| Formula | Space group | Case | Method | Remark | Result | observed |
|---|---|---|---|---|---|---|
| Al3Co | - | (111) film, thickness ~11 Å, Sb replacing the outermost Al atoms | DFT-PBE | - | density of states within about 0.2 eV of the Fermi level 0.589 states/eV per atom | - |
| AuCuSn2 (10-10) surface | #164 | film thickness 14.7 Å | DFT-PBEsol | doubtful | density of states within about 0.2 eV of the Fermi level 0.391 states/eV per atom | - |
| β-brass (CuZn) | - | (110) facet, film thickness 8.4 Å | DFT (LDA) | - | density of states within about 0.2 eV of the Fermi level 0.373 states/eV per atom | - |
| CoNiAl2 (110) surface | #123 | film thickness 6.1 Å | DFT-PBE | - | density of states within about 0.2 eV of the Fermi level 0.572 states/eV per atom; spin polarisation near the Fermi level 5.00 %; largest spin moment on one atom 0.305 μB | - |
| ordered NiGe0.5Si0.5 (100) surface | #4 | film thickness 18.2 Å | DFT (LDA) | - | density of states within about 0.2 eV of the Fermi level 0.384 states/eV per atom | - |
| NaSn2As2 | #166 | - | DFT (r2SCAN) | - | density of states within about 0.2 eV of the Fermi level 0.296 states/eV per atom | - |
| TaW (010) surface | #65 | film thickness 4.6 Å | DFT-PBE | - | density of states within about 0.2 eV of the Fermi level 1.276 states/eV per atom | - |
| PbSnSe2Te | R3m | - | rVV10 | - | density of states within about 0.2 eV of the Fermi level 0.408 states/eV per atom | - |
| TaGe2 | P6222 | (0001) surface, 6.7 Å film | DFT-PBEsol | - | density of states within about 0.2 eV of the Fermi level 0.949 states/eV per atom | - |
| Pt2AuAg (010) surface | #12 | film thickness 8.4 Å | DFT (LDA) | - | density of states within about 0.2 eV of the Fermi level 0.763 states/eV per atom | - |
| Au | Fm-3m | (110) surface, 17.2 Å film | DFT (r2SCAN) | - | density of states within about 0.2 eV of the Fermi level 0.283 states/eV per atom | - |
| HfSnSe3Te | #8 | sheet, number of layers: 2 | DFT (LDA) | - | density of states within about 0.2 eV of the Fermi level 0.228 states/eV per atom | - |
| fcc Al (111) surface | - | film thickness 7.0 Å | DFT (r2SCAN) | doubtful | density of states within about 0.2 eV of the Fermi level 0.306 states/eV per atom | - |
| L10 FeNi (110) surface | #123 | film thickness 7.0 Å | PW91 | - | density of states within about 0.2 eV of the Fermi level 1.044 states/eV per atom; spin polarisation near the Fermi level -65.82 %; largest spin moment on one atom 2.901 μB | - |
| CoPt | - | (110) film, thickness ~11 Å, Pd replacing the outermost Pt atoms | DFT-PBE | - | density of states within about 0.2 eV of the Fermi level 1.277 states/eV per atom; spin polarisation near the Fermi level -72.53 %; largest spin moment on one atom 2.031 μB | - |
| CoZn | #191 | - | DFT-PBE | - | density of states within about 0.2 eV of the Fermi level 0.674 states/eV per atom; spin polarisation near the Fermi level -44.84 %; largest spin moment on one atom 1.438 μB | - |
| Cu2Al3 (101) surface | #139 | film thickness 5.4 Å | DFT (LDA) | - | density of states within about 0.2 eV of the Fermi level 0.480 states/eV per atom | - |
| NbW3 (010) surface | #65 | film thickness 4.5 Å | DFT-PBE | doubtful | density of states within about 0.2 eV of the Fermi level 1.070 states/eV per atom | - |
| orthorhombic NiGe | Pnma | (100) surface, 8.0 Å film | DFT-PBE | - | density of states within about 0.2 eV of the Fermi level 0.577 states/eV per atom | - |
| TiMoN2 (10-10) surface | #164 | film thickness 9.9 Å | DFT-PBE | - | density of states within about 0.2 eV of the Fermi level 0.446 states/eV per atom | - |
| NbC (110) surface | #216 | film thickness 8.6 Å | DFT-PBE | - | density of states within about 0.2 eV of the Fermi level 0.402 states/eV per atom | - |
| HfTaSe4 | P2/m | sheet, 1 layer | DFT (LDA) | - | density of states within about 0.2 eV of the Fermi level 0.375 states/eV per atom | - |
| PtAu (11-20) surface | #187 | film thickness 12.5 Å | WC | - | density of states within about 0.2 eV of the Fermi level 0.610 states/eV per atom | - |
| MnPSe3 | #12 | - | rev-vdW-DF2 | - | density of states within about 0.2 eV of the Fermi level 0.404 states/eV per atom; spin polarisation near the Fermi level 51.42 %; largest spin moment on one atom 4.015 μB | MnPSe3 (R-3): ordered moment = 3.6 μB (for Mn, 1.5 K, neutron powder diffraction) |
| BaNiS2 (100) surface | #129 | film thickness 8.7 Å | DFT-PBEsol | doubtful | density of states within about 0.2 eV of the Fermi level 0.683 states/eV per atom | - |
| NbSe2 | #194 | sheet, number of layers: 3 | DFT (LDA) | - | density of states within about 0.2 eV of the Fermi level 0.853 states/eV per atom | - |
| HfSnSe2Te2 | #6 | sheet, number of layers: 2 | DFT (LDA) | - | density of states within about 0.2 eV of the Fermi level 0.213 states/eV per atom | - |
| AgAl5 | P2/m | - | PBE+D3(BJ) | - | density of states within about 0.2 eV of the Fermi level 0.350 states/eV per atom | - |
| VSn2 (010) surface | #70 | film thickness 7.1 Å | DFT-PBEsol | - | density of states within about 0.2 eV of the Fermi level 0.934 states/eV per atom | - |
| AuIn2 | Fm-3m | (110) surface, 4.7 Å film | DFT-PBE | - | density of states within about 0.2 eV of the Fermi level 0.557 states/eV per atom | - |
| ZrNbCN | #156 | - | DFT-PBEsol | - | density of states within about 0.2 eV of the Fermi level 0.199 states/eV per atom; shear modulus (Hill average) 162.2 GPa; Young's modulus (Hill average) 408.9 GPa; elastic constant C11 529.9 GPa; elastic constant C12 167.5 GPa; elastic constant C13 148.6 GPa | - |
| ordered W0.5Mo0.5Si2 (010) surface | #65 | film thickness 3.9 Å | DFT-PBEsol | - | density of states within about 0.2 eV of the Fermi level 1.180 states/eV per atom | - |